Simulation summary

We ran PBE on a two-dimensional structure of ordered Sn$_{0.5}$Ge$_{0.5}$TeSe (remark: doubtful: it includes the strain energy of another functional's geometry) and found that its E$_{form}$ is -0.1 eV atom⁻¹.

We ran SevenNet-l3i5 (machine-learned potential) on ordered Sn$_{0.125}$Si$_{0.1875}$Ge$_{0.6875}$ [Pm] and found that its E$_{form}$ is 0.1 eV atom⁻¹.

We ran PBE on InGaAlN$_3$ [Cm] (remark: doubtful: it includes the strain energy of another functional's geometry) and found that its E$_{form}$ is -0.6 eV atom⁻¹.

We ran PBEsol on TiTaC$_2$ [R-3m] and found that its E$_{form}$ is -0.8 eV atom⁻¹.

When CuGaS$_2$ [P3m1] is calculated with PET-OMat-S (machine-learned potential), the E$_{form}$ is -0.5 eV atom⁻¹.

When Mg4Zn3O7 [C2/m] is calculated with PBE, the E$_{form}$ is -2.1 eV atom⁻¹.

We ran MS2 on L12 AlCo$_3$ (remark: doubtful: it includes the strain energy of another functional's geometry) and found that its E$_{form}$ is -0.3 eV atom⁻¹.

We ran PBEsol on Ag3ClF2 [I4/mmm] and found that its E$_{form}$ is -0.7 eV atom⁻¹.

When Sc$_2$TiRu$_3$ [P-3m1] is calculated with PBEsol, the E$_{form}$ is -0.6 eV atom⁻¹.

When SmOCl [P4/nmm] is calculated with SevenNet-0 (machine-learned potential), the E$_{form}$ is -3.1 eV atom⁻¹. As measured, it has a formation enthalpy of -994.9 kJ/mol (powder, average of published experimental values).

We ran PET-MAD-S 1.6 (machine-learned potential) on AuCuSn$_2$ [Imm2] and found that its E$_{form}$ is -0.1 eV atom⁻¹.

When SrPbHf$_2$O$_6$ [I-42m] is calculated with WC (remark: doubtful: it includes the strain energy of another functional's geometry), the E$_{form}$ is -3.1 eV atom⁻¹.

When HfPtSi$_2$ [Pmn2$_1$] is calculated with PBEsol (remark: doubtful: it includes the strain energy of another functional's geometry), the E$_{form}$ is -0.7 eV atom⁻¹.

When Pb4SSeTe2 [Pmm2] is calculated with SevenNet-l3i5 (machine-learned potential), the E$_{form}$ is -0.5 eV atom⁻¹.

When CoCu [Pmmn] is calculated with PBEsol, the E$_{form}$ is 0.1 eV atom⁻¹.

We ran LAK on ordered Ba$_{0.5}$Sr$_{0.5}$TiO$_3$ [Fm-3m] and found that its E$_{form}$ is -3.5 eV atom⁻¹.